IrSbS (Pmn21), (100) surface, 3.8 Å film | HSE06 | electron affinity: 4.45 eV
α-iron, (001) surface plane, 7.1 Å thick | PBE | magnetic moment: 2.68 μB/atom
orthorhombic ordered W0.5Mo0.5O2 (#65), (100) surface plane, 13.9 Å thick | PW91 (remark: doubtful: it includes the strain energy of another functional's geometry) | surface energy: 1.52 J/m2
AuCd-type MoIr, (001) surface plane, 14.4 Å thick | PBEsol | surface energy: 2.79 J/m2
Ge2N2O, (110) film, about 9 Å thick | HSEsol | calculated smallest direct gap: 3.109 eV
rhombohedral ordered AlSe0.5S0.5 (#160), nanosheet, 1 monolayer | HSE06@PBE | calculated band gap: 2.86 eV
hexagonal Hf2 N2 S1 (#194), P at the S position (PS), substituted fraction x = 1/6 | PBEsol | lattice constant a: 3.555 Å | lattice constant c: 12.67 Å | mean distance from the doped site to its 12 nearest neighbours: 2.930 Å | change in volume per atom: 0.198 %
orthorhombic C1 Ge1 Si2 (#31), (100) surface plane, 5.1 Å thick | PBEsol | mean distance to the nearest neighbour: 1.997 Å | distance between the film's outermost nuclei: 4.674 Å | shortest distance between two atoms: 1.822 Å
tetragonal ordered Hf0.75Zr0.25SiS (#107) | PET-MAD-S 1.6+D3(BJ) (machine-learned potential) | transverse speed of sound in a polycrystal: 3.547 km/s | elastic Debye temperature: 459.8 K
tetragonal ordered Hg0.5Zn0.25Cd0.25Te (#121) | Stillinger-Weber (force field) | shear modulus (Hill average): 17.16 GPa | Young's modulus (Hill average): 45.66 GPa | highest zone-centre vibration of the computed cell: 250.7 cm⁻¹ | energy of mixing from HgZnTe2 and HgCdTe2 in the P-4m2 structure: 0.675 meV/atom | Poisson's ratio (Hill average): 0.330 | longitudinal speed of sound in a polycrystal: 3.114 km/s
WRuO4 (Cmmm) | PBEsol (remark: without LO-TO splitting) | highest zone-center phonon: 773 cm-1
orthorhombic As3 Ga1 In2 (#22) | HSE06 | calculated band gap: 0.30 eV
LuReNiAl (F-43m), (110) surface, 6.7 Å film | PBE (remark: doubtful: it includes the strain energy of another functional's geometry) | surface energy: 1.39 J/m2
monoclinic ordered Sn0.125Si0.375Ge0.5 (#8), Al at the Si position (AlSi) (site 1 of 3), substituted fraction x = 1/12 | optB88-vdW | density of states within about 0.4 eV of the Fermi level: 0.115 states/eV per atom
2H-SiC (P63mc), P substituting for Si, 1 in 18 | WC (remark: doubtful: it includes the strain energy of another functional's geometry) | substitution energy: 2.24 eV
corundum-type indium oxide (#167), (0001) surface plane, 9.7 Å thick | PBE | electron affinity: 4.98 eV [observed: In2O3 (Ia-3): electron affinity 4.3 eV]
S4 Ta1 W1, nanosheet | WC | density of states within about 0.4 eV of the Fermi level: 0.411 states/eV per atom
Ag3 Mg1, thin (100)-oriented layer, about 8 Å thick, with cadmium in place of the outermost magnesium | PBEsol | mean distance to the nearest neighbour: 2.853 Å | height between the outermost atoms: 6.248 Å | distance from a replaced site to the nearest atom of the rest of the film: 2.903 Å
orthorhombic Mo3 Nb1 Se8 (#44), W at the Mo position (WMo) (site 2 of 2), substituted fraction x = 1/6 | PBE+D3(BJ) | lattice constant a: 3.314 Å | lattice constant b: 25.15 Å | lattice constant c: 5.742 Å | mean distance from the doped site to its 6 nearest neighbours: 2.536 Å | change in volume per atom: 0.189 %
monoclinic copper germanium sulfide, (010) surface plane, 17.0 Å thick | PBE | electron affinity: 4.72 eV
rock-salt TaC (Fm-3m) | PBE | volume: 11.2 Å³/atom [observed: volume 11.04 Å³/atom (diffraction)]
tetragonal ordered CsIn0.5Al0.5Br2Cl (#139), (100) surface plane, 11.9 Å thick | HSE06@PBE (remark: doubtful: the cell's symmetry or starting geometry may have kept it from a lower structure) | calculated smallest direct gap: 2.254 eV
PtAsBr (P3m1), sheet, 2 layers | PBE+D3(BJ) (remark: doubtful) | electron affinity: 4.93 eV
rhombohedral ordered In0.2Ga0.4Al0.4As (#160), (11-20) surface plane, 6.2 Å thick | PBEsol (remark: doubtful: it includes the strain energy of another functional's geometry) | surface energy: 0.71 J/m2
D019 Mg0.25Cd0.75 | PBE | formation energy: -0.07 eV/atom [observed: formation enthalpy -20.8 kJ/mol for MgCd3 (298 K)]
monoclinic Cu2 S2 Se2 W1 (#3), nanosheet, 1 monolayer | PBE+D3(BJ) | calculated band gap: 1.45 eV
tetragonal Al1 As2 Ga2 Sb1 (#119), (100) surface plane, 8.4 Å thick | r2SCAN | electron affinity: 3.97 eV
orthorhombic La1 Si2 Ti1 (#31) | PBE | density of states within about 0.2 eV of the Fermi level: 0.708 states/eV per atom
beta-tin nitride, neutral N self-interstitial (N_i), 28-site supercell | PBEsol | largest shift of a host atom: 2.665 Å
zinc-blende SnC (F-43m) | GW (G0W0@PBE) | calculated band gap: 1.09 eV
cubic Cl6 Cs1 Pt1 Rb1 (#216) | RPBE | hole mass (harmonic mean over directions): 3.709 m_e | shear modulus (Hill average): 5.97 GPa | Young's modulus (Hill average): 15.44 GPa | highest zone-centre vibration of the computed cell: 306.8 cm⁻¹ | Poisson's ratio (Hill average): 0.293 | longitudinal speed of sound in a polycrystal: 2.381 km/s
rhombohedral Al5 N6 Sc1 (#155), C at the N position (CN) (site 2 of 3), C doping level: 8.33% | mBJ | net spin moment of the cell: 1 μB | largest spin moment on one atom: 0.350 μB